Relaxed structures from a DFT study of W on Ga's site in Ga2O3 (C2/m); octahedral Ga site

They can include metastable forms, forms that only their symmetry keeps from distorting, and reference structures, such as a clean host or a free molecule. Many lattices were held, and may come from another functional.

A supercell with the defect (35 Ga, 54 O and 1 W atoms, charge +2, net moment 1 μB), relaxed in r2SCAN:
90
Lattice="0 9.1397 0 7.5287 4.5699 -5.651 -10.8849 0 -5.6579" pbc="T T T"
O -3.658 6.104 -9.941
O -3.647 9.14 -9.931
O -3.658 12.175 -9.941
Ga -2.742 4.57 -9.589
Ga -2.652 7.62 -9.647
Ga -2.652 10.66 -9.647
O -5.911 4.571 -9.115
O 0.279 6.091 -9.082
O -5.937 7.62 -9.106
O 0.208 9.141 -9.095
O -5.937 10.661 -9.106
O 0.279 12.19 -9.081
O -2.151 4.571 -7.858
O -2.166 7.605 -7.871
O -2.166 10.674 -7.872
Ga -5.415 7.613 -7.357
Ga -5.415 10.667 -7.357
Ga -5.445 4.571 -7.345
Ga 0.683 9.14 -7.311
Ga 0.698 6.103 -7.231
Ga 0.7 12.178 -7.23
O 1.689 4.571 -7.074
O -4.449 3.053 -7.031
O -4.449 6.089 -7.031
O 1.686 7.623 -7.039
O -4.45 9.14 -7.006
O 1.687 10.658 -7.039
Ga -8.704 1.579 -6.766
Ga -8.704 7.564 -6.765
Ga -2.537 3.047 -6.694
Ga -8.686 4.571 -6.727
Ga 3.605 4.57 -6.689
Ga -2.538 6.093 -6.694
Ga 3.597 7.622 -6.692
Ga -2.517 9.14 -6.722
Ga 3.598 10.656 -6.692
O -6.761 1.53 -5.99
O -0.659 3.043 -5.984
O -6.784 4.57 -6.025
O 5.488 4.57 -6.009
O -0.658 6.096 -5.983
O -6.76 7.61 -5.989
O 5.483 7.616 -6.005
O -0.646 9.14 -6.002
O 5.483 10.664 -6.005
O -8.824 3.02 -5.306
O -2.714 4.57 -5.296
O -8.824 6.121 -5.306
O 3.421 6.09 -5.311
O -2.704 7.625 -5.31
O 3.426 9.14 -5.291
O -2.705 10.654 -5.31
O 3.421 12.19 -5.311
O -8.804 9.139 -5.196
Ga -6.937 3.111 -4.636
Ga -0.837 4.57 -4.571
Ga -6.937 6.03 -4.635
Ga 5.309 6.097 -4.617
Ga -0.806 7.624 -4.591
W -6.944 9.14 -4.593
Ga 5.321 9.14 -4.614
Ga -0.806 10.656 -4.591
Ga 5.309 12.183 -4.616
O -5.044 3.04 -4.275
O 1.085 4.57 -4.289
O -5.044 6.099 -4.274
O -5.053 9.14 -4.306
O 1.103 7.62 -4.249
O 1.103 10.659 -4.249
Ga -3.975 1.572 -3.979
Ga 2.091 3.053 -4.001
Ga -4.041 4.57 -3.979
Ga 2.091 6.087 -4.001
Ga -3.974 7.569 -3.979
Ga 2.109 9.14 -3.968
O -1.194 3.037 -3.434
O -1.195 6.104 -3.434
O -1.188 9.14 -3.44
O -3.588 1.515 -2.209
O 2.592 3.065 -2.225
O -3.578 4.569 -2.205
O 2.592 6.077 -2.224
O -3.588 7.624 -2.209
O 2.56 9.141 -2.154
Ga -0.713 3.049 -1.661
Ga -0.713 6.092 -1.661
Ga -0.71 9.141 -1.666
O 0.293 1.524 -1.364
O 0.299 4.571 -1.378
O 0.293 7.618 -1.364

A supercell with the defect (63 Ga, 96 O and 1 W atoms, charge +2, net moment 1 μB), relaxed in r2SCAN:
160
Lattice="0 -12.1863 0 10.8849 0 5.6579 -2.7817 -6.0931 11.3065" pbc="T T T"
O -0.297 -10.653 1.358
O -0.286 -7.618 1.37
O -0.286 -4.569 1.37
O -0.297 -1.533 1.358
Ga 0.611 -12.186 1.725
Ga 0.704 -9.135 1.668
Ga 0.703 -6.093 1.669
Ga 0.703 -3.051 1.667
O 3.645 -10.662 2.225
O 3.565 -7.608 2.214
O 3.565 -4.578 2.214
O 3.645 -1.523 2.225
O 1.21 -12.186 3.45
O 1.2 -9.153 3.438
O 1.181 -6.093 3.445
O 1.2 -3.032 3.437
Ga 4.041 -7.606 3.995
Ga 4.041 -4.58 3.995
Ga 4.056 -10.65 4.076
Ga 4.057 -1.537 4.076
O 5.045 -12.186 4.231
O 5.045 -9.13 4.263
O 5.045 -6.093 4.278
O 5.045 -3.056 4.264
Ga 0.808 -13.711 4.616
Ga 6.957 -12.186 4.633
Ga 0.807 -10.661 4.616
Ga 6.957 -9.129 4.619
Ga 0.822 -7.619 4.6
Ga 6.96 -6.093 4.611
Ga 0.822 -4.566 4.599
Ga 6.957 -3.057 4.619
O 2.698 -13.707 5.317
O 8.842 -12.186 5.299
O 2.697 -10.666 5.317
O 8.84 -9.145 5.299
O 2.707 -7.619 5.302
O 8.849 -6.093 5.304
O 2.707 -4.567 5.302
O 8.84 -3.042 5.299
O 0.645 -12.186 6.009
O 6.772 -10.664 6.007
O 0.652 -9.143 6.002
O 6.786 -7.616 6.011
O 0.654 -6.093 6.016
O 6.787 -4.571 6.011
O 0.652 -3.043 6.002
O 6.772 -1.522 6.007
Ga 2.524 -12.187 6.726
Ga 8.664 -10.657 6.703
Ga 2.533 -9.137 6.71
Ga 8.681 -7.613 6.708
Ga 2.541 -6.094 6.688
Ga 8.68 -4.574 6.708
Ga 2.534 -3.051 6.71
Ga 8.664 -1.531 6.703
O -1.692 -13.712 7.027
O 4.447 -12.187 7.013
O -1.692 -10.661 7.027
O 4.445 -9.139 7.031
O 4.443 -6.094 7.048
O 4.446 -3.048 7.032
O -1.668 -7.61 7.066
O -1.668 -4.576 7.066
Ga -0.686 -15.224 7.301
Ga 5.442 -13.71 7.33
Ga -0.701 -12.186 7.309
Ga 5.442 -10.664 7.33
Ga -0.686 -9.148 7.302
Ga 5.45 -7.617 7.317
Ga -0.661 -6.093 7.341
Ga 5.45 -4.57 7.317
O 2.177 -13.715 7.869
O 8.334 -12.187 7.858
O 2.177 -10.659 7.87
O 8.32 -9.138 7.862
O 2.161 -7.611 7.866
O 8.33 -6.094 7.869
O 2.161 -4.576 7.865
O 8.32 -3.05 7.862
O -0.195 -15.211 9.084
O 5.923 -13.707 9.101
O -0.213 -12.186 9.084
O 5.923 -10.666 9.101
O -0.195 -9.16 9.085
O 5.908 -7.619 9.099
O 5.908 -4.568 9.099
O -0.224 -6.093 9.161
Ga 2.666 -13.705 9.636
Ga 8.777 -12.186 9.645
Ga 2.666 -10.667 9.637
Ga 8.795 -9.141 9.639
Ga 2.69 -7.621 9.613
Ga 8.814 -6.093 9.643
Ga 2.69 -4.565 9.613
Ga 8.795 -3.045 9.639
O 3.652 -15.23 9.948
O 9.793 -13.704 9.916
O 3.658 -12.186 9.932
O 9.793 -10.669 9.917
O 3.652 -9.142 9.948
O 9.799 -7.624 9.938
O 9.799 -4.563 9.938
O 3.645 -6.093 9.974
Ga -0.603 -16.694 10.204
Ga -0.581 -13.689 10.241
Ga -0.581 -10.683 10.241
Ga -0.603 -7.677 10.205
Ga 5.586 -6.093 10.246
Ga 5.577 -15.227 10.255
Ga 5.569 -12.186 10.265
Ga 5.577 -9.145 10.255
O 1.317 -13.701 10.945
O 1.317 -10.671 10.945
O 1.343 -16.749 10.977
O 7.461 -15.241 10.955
O 7.451 -12.186 10.958
O 7.461 -9.132 10.955
O 1.343 -7.623 10.978
O 7.47 -6.093 10.953
O -0.72 -15.267 11.663
O 5.396 -13.715 11.666
O -0.739 -12.186 11.656
O 5.396 -10.657 11.665
O -0.721 -9.105 11.663
O 5.404 -7.605 11.657
O 5.404 -4.581 11.657
O -0.698 -6.093 11.775
Ga 1.17 -15.146 12.326
Ga 1.17 -9.225 12.327
Ga 7.312 -4.574 12.35
Ga 7.282 -13.712 12.362
Ga 1.146 -12.186 12.358
Ga 7.282 -10.662 12.362
Ga 7.312 -7.613 12.35
W 1.162 -6.093 12.371
O 3.065 -15.235 12.694
O 3.055 -12.186 12.684
O 3.065 -9.136 12.694
O 3.055 -6.092 12.663
Ga 4.135 -16.703 12.986
Ga 4.068 -13.697 12.98
Ga 4.067 -10.674 12.979
Ga 4.134 -7.667 12.986
O 6.919 -15.246 13.515
O 6.927 -12.187 13.521
O 6.92 -9.127 13.515
O 6.926 -6.093 13.513
O 4.514 -16.766 14.759
O 4.532 -13.711 14.755
O 4.532 -10.661 14.755
O 4.514 -7.606 14.759
Ga 7.388 -15.23 15.292
Ga 7.4 -12.186 15.297
Ga 7.388 -9.143 15.292
Ga 7.388 -6.093 15.29
O 8.393 -16.758 15.597
O 8.4 -13.715 15.583
O 8.4 -10.658 15.583
O 8.393 -7.615 15.597

A supercell with the defect (35 Ga, 54 O and 1 W atoms, charge +2, net moment 1 μB), relaxed in HSE06:
90
Lattice="0 9.1259 0 7.529 4.563 -5.6313 -10.8985 0 -5.6559" pbc="T T T"
O -3.663 6.094 -9.927
O -3.651 9.126 -9.92
O -3.663 12.157 -9.928
Ga -2.761 4.563 -9.569
Ga -2.667 7.607 -9.633
Ga -2.667 10.644 -9.633
O -5.898 4.563 -9.096
O 0.286 6.073 -9.06
O -5.925 7.608 -9.088
O 0.22 9.126 -9.072
O -5.925 10.644 -9.088
O 0.285 12.179 -9.059
O -2.194 7.594 -7.86
O -2.194 10.657 -7.86
O -2.183 4.564 -7.842
Ga -5.444 4.563 -7.329
Ga -5.413 7.602 -7.344
Ga 0.688 9.126 -7.29
Ga -5.412 10.65 -7.343
Ga 0.702 6.092 -7.212
Ga 0.703 12.161 -7.212
O -4.459 3.047 -7.015
O 1.683 4.563 -7.046
O -4.459 6.08 -7.014
O 1.68 7.609 -7.018
O -4.457 9.126 -6.995
O 1.68 10.643 -7.018
Ga -8.721 1.578 -6.768
Ga -8.721 7.548 -6.767
Ga -2.544 3.042 -6.682
Ga -8.698 4.563 -6.727
Ga 3.605 4.563 -6.677
Ga -2.544 6.085 -6.682
Ga 3.596 7.611 -6.678
Ga -2.522 9.126 -6.712
Ga 3.596 10.641 -6.679
O -6.769 1.519 -5.991
O -0.663 3.038 -5.983
O -6.795 4.563 -6.026
O 5.488 4.563 -6.002
O -0.663 6.088 -5.982
O -6.769 7.606 -5.99
O 5.483 7.605 -5.997
O -0.651 9.126 -6
O 5.483 10.647 -5.997
O -8.83 3.012 -5.297
O -2.716 4.563 -5.275
O -8.83 6.113 -5.297
O 3.425 6.08 -5.289
O -2.708 7.613 -5.29
O 3.429 9.126 -5.267
O -2.709 10.638 -5.289
O 3.425 12.172 -5.289
O -8.81 9.125 -5.179
Ga -6.944 3.106 -4.63
Ga -0.837 4.563 -4.559
Ga -6.944 6.021 -4.63
Ga 5.313 6.088 -4.6
Ga -0.807 7.612 -4.579
W -6.957 9.126 -4.599
Ga 5.326 9.126 -4.598
Ga -0.807 10.641 -4.579
Ga 5.313 12.164 -4.599
O -5.051 3.037 -4.276
O 1.088 4.563 -4.282
O -5.051 6.089 -4.275
O -5.067 9.126 -4.309
O 1.106 7.608 -4.245
O 1.106 10.643 -4.245
Ga -3.993 1.569 -3.98
Ga 2.085 3.048 -3.998
Ga -4.055 4.563 -3.979
Ga 2.085 6.077 -3.998
Ga -3.992 7.557 -3.981
Ga 2.101 9.126 -3.963
O -1.172 3.033 -3.424
O -1.173 6.094 -3.424
O -1.165 9.126 -3.43
O -3.61 1.513 -2.216
O 2.575 3.059 -2.224
O -3.601 4.563 -2.21
O 2.575 6.067 -2.224
O -3.61 7.612 -2.216
O 2.54 9.126 -2.15
Ga -0.705 3.045 -1.655
Ga -0.705 6.082 -1.655
Ga -0.701 9.127 -1.66
O 0.292 1.522 -1.358
O 0.3 4.564 -1.371
O 0.292 7.605 -1.358

A supercell with the defect (35 Ga, 54 O and 1 W atoms, charge +2, net moment 1 μB), relaxed in PBEsol:
90
Lattice="0 9.148 0 7.5225 4.574 -5.6366 -10.8866 0 -5.6577" pbc="T T T"
O -3.663 6.11 -9.929
O -3.65 9.148 -9.918
O -3.662 12.185 -9.93
Ga -2.754 4.574 -9.575
Ga -2.66 7.626 -9.635
Ga -2.66 10.67 -9.635
O -5.921 4.575 -9.105
O 0.277 6.092 -9.07
O -5.949 7.628 -9.096
O 0.193 9.149 -9.082
O -5.948 10.67 -9.096
O 0.275 12.205 -9.069
O -2.16 7.611 -7.864
O -2.16 10.684 -7.864
O -2.149 4.575 -7.849
Ga -5.413 7.622 -7.352
Ga -5.412 10.675 -7.351
Ga -5.441 4.575 -7.339
Ga 0.683 9.149 -7.301
Ga 0.698 6.107 -7.22
Ga 0.7 12.19 -7.219
O 1.687 4.575 -7.065
O -4.452 3.055 -7.025
O -4.452 6.095 -7.025
O 1.682 7.629 -7.031
O -4.449 9.148 -7.002
O 1.683 10.668 -7.03
Ga -8.71 1.577 -6.766
Ga -8.71 7.57 -6.765
Ga -2.539 3.05 -6.69
Ga -8.687 4.574 -6.729
Ga 3.603 4.573 -6.681
Ga -2.539 6.098 -6.689
Ga 3.594 7.629 -6.684
Ga -2.516 9.148 -6.72
Ga 3.594 10.666 -6.684
O -6.756 1.525 -5.984
O -0.66 3.046 -5.975
O -6.784 4.574 -6.023
O 5.485 4.574 -5.996
O -0.659 6.1 -5.974
O -6.756 7.622 -5.982
O 5.48 7.623 -5.991
O -0.646 9.148 -5.995
O 5.48 10.673 -5.991
O -8.825 3.019 -5.307
O -2.715 4.574 -5.291
O -8.825 6.13 -5.307
O 3.417 6.096 -5.301
O -2.705 7.632 -5.307
O 3.422 9.148 -5.281
O -2.706 10.664 -5.307
O 3.417 12.201 -5.301
O -8.811 9.147 -5.199
Ga -6.935 3.114 -4.632
Ga -0.838 4.575 -4.561
Ga -6.934 6.035 -4.632
Ga 5.305 6.103 -4.602
Ga -0.807 7.631 -4.582
W -6.947 9.147 -4.599
Ga 5.318 9.149 -4.6
Ga -0.807 10.666 -4.582
Ga 5.305 12.194 -4.602
O -5.042 3.043 -4.271
O 1.085 4.573 -4.28
O -5.041 6.103 -4.271
O -5.05 9.148 -4.306
O 1.103 7.627 -4.241
O 1.102 10.668 -4.241
Ga -3.977 1.572 -3.977
Ga 2.086 3.055 -3.993
Ga -4.042 4.573 -3.976
Ga 2.086 6.092 -3.993
Ga -3.977 7.575 -3.978
Ga 2.104 9.147 -3.96
O -1.202 3.04 -3.43
O -1.202 6.11 -3.43
O -1.197 9.149 -3.437
O -3.578 1.516 -2.21
O 2.599 3.064 -2.22
O -3.567 4.573 -2.205
O 2.599 6.083 -2.22
O -3.578 7.63 -2.21
O 2.565 9.147 -2.148
Ga -0.71 3.053 -1.661
Ga -0.71 6.097 -1.661
Ga -0.708 9.149 -1.667
O 0.29 1.525 -1.364
O 0.3 4.575 -1.378
O 0.29 7.625 -1.365
